First-principles data

With DFT (LDA), we obtain for h-MgO in P63/mmc, #194 (pressure: 16 GPa) a lowest optical phonon at the zone centre (negative if imaginary) of 304.1 cm⁻¹.
With DFT-PBEsol, we obtain for trigonal Zn6S5Se in P3m1, #156 ((0001) plane strained biaxially by -0.75%) a lattice constant a of 3.791 Å, a lattice constant c of 18.84 Å, a density of 4.472 g/cm³, a mean distance to the nearest neighbour of 2.323 Å, a shortest distance from S to its first shell of neighbours of 2.306 Å and a longest distance from S to its first shell of neighbours of 2.323 Å.
With DFT-r2SCAN, we obtain for cubic CdO in Fm-3m, #225 a volume of 13.2 Å³/atom. Experimentally, it has a volume of 12.95 Å³/atom (diffraction).
Calculations on cubic GdRu2 in Fd-3m, #227 (under biaxial strain of +2.4% in the (001) plane, other dimensions fixed) with WC yield a calculated band gap of 0.00 eV.
With PET-OMat-S (machine-learned potential), we obtain for tetragonal Ba2TiMnO6 in P4/mmm, #123 (remark: not the ground state) a lowest optical phonon at the zone centre (negative if imaginary) of -237.8 cm⁻¹.
With PBE+D3, we obtain for In2PAs in P3m1 a volume of 27.6 Å³/atom.
Calculations on fcc Ni with DFT-PBE yield a bulk modulus of 193 GPa. Measurements on Ni (Fm-3m) find a bulk modulus of 190 GPa (fcc).
Calculations on tetragonal EuNb2O6 in P4/mmm, #123 (-2% [001] uniaxial strain) with DFT-PBEsol yield a net moment of 0.74 μB/atom.
Calculations on trigonal ordered In0.5Ga0.5P in P3m1, #156 with DFT (LDA) yield an energy of formation of -0.28 eV/atom.
Calculations on Cs2AgInCl6 double perovskite in Fm-3m, #225 with DFT-PBE yield a volume of 30.2 Å³/atom. Measurements on it find a volume of 28.68 Å³/atom (213 K, diffraction).
Calculations on rhombohedral AgCrSe2 in R3m, #160 (↑↓↑↓ spin stacking of (10-11) planes) with WC yield a largest spin moment on one atom of 2.629 μB. In the lab, AgCrSe2 (R3m) shows an ordered moment of 2.53 μB (for Cr, at 1.5 K, by neutron diffraction, on a powder).
Calculations on hexagonal Al3Ta3N8 in P-6, #174 (pressure: 15 GPa) with vdW-DF2 yield a calculated smallest direct gap of 1.556 eV.
With rev-vdW-DF2, we obtain for hexagonal B2NAs in P-6m2, #187 (keeping the B2NP lattice) (remark: without LO-TO splitting) a top optical phonon of 1372 cm-1.
With MACE-MPA-0 (machine-learned potential), we obtain for monoclinic AlPO4 in P21, #4 (under biaxial strain of +3% in the (010) plane, other dimensions fixed) an energy relative to the unstrained cell of 5.463 meV/atom and a mean in-plane stress, positive in tension of 1.797 GPa.
With PBE+D3(BJ), we obtain for orthorhombic Al2BP3 in C2221, #20 (C2 ordered phase) (remark: doubtful: it includes the strain energy of another functional's geometry) an energy of formation of -0.40 eV/atom.
With MACE-MPA-0+D3(BJ) (machine-learned potential), we obtain for cubic ordered Cd0.5Zn0.5Ga2O4 in F-43m, #216 (remark: without LO-TO splitting) a top optical phonon of 719 cm-1.
Calculations on tetragonal Li2CdSiS4 in I-4, #82 (-2% [001] uniaxial strain) with DFT-PBE yield a calculated band gap of 3.13 eV. In experiments on unstrained Li2CdSiS4 (orthorhombic, Pmn21), the band gap is 3.76 eV.
Calculations on monoclinic ordered Sn0.5Ge0.25Si0.25O2 in P2/m, #10 ((001) plane strained biaxially by +3%) with revPBE+D3(BJ) yield a mean electron mass of 0.19 m_e.
With SevenNet-0 (machine-learned potential), we obtain for cubic TiN in Fm-3m, #225 (keeping the HfN lattice) a shear modulus (Hill average) of 62.72 GPa, a Young's modulus (Hill average) of 156.0 GPa, an elastic constant C11 of 162.8 GPa, an elastic constant C12 of 70.83 GPa, an elastic constant C44 of 77.18 GPa and a Poisson's ratio (Hill average) of 0.244. In the lab, unstrained TiN (Fm-3m) shows a Young's modulus of 440 GPa and a Poisson's ratio of 0.22. In the lab, unstrained TiN (cubic, Fm-3m) shows a shear modulus of 192 GPa, a C11 of 625 GPa, a C12 of 165 GPa and a C44 of 163 GPa.
With TPSS, we obtain for KAlSTe in Pmm2 (remark: doubtful: it includes the strain energy of another functional's geometry) an energy of formation of -0.89 eV/atom.
Calculations on rhombohedral ordered PbSe0.5Te0.5 in R-3m, #166 (pressure: 1 GPa) with DFT-PBEsol yield a volume of 30.1 Å³/atom.
With DFT-PBE, we obtain for rhombohedral GaAlO3 in R32, #155 (pressure: 7.5 GPa) a volume of 9.1 Å³/atom.
With DFT (LDA), we obtain for tetragonal Mg2ZnO3 in I4/mmm, #139 ([001], [110] shear strain component = +1.5%) an energy relative to the unstrained cell of 0.840 meV/atom and a shear stress of 1.922 GPa.
With DFT-r2SCAN, we obtain for trigonal Hf3Nb3C4 in P3m1, #156 (pressure: 7.5 GPa) a lattice constant a of 3.188 Å, a lattice constant c of 15.56 Å, a density of 10.45 g/cm³, a mean distance to the nearest neighbour of 2.185 Å, a shortest distance from C to its first shell of neighbours of 2.132 Å and a longest distance from C to its first shell of neighbours of 2.311 Å.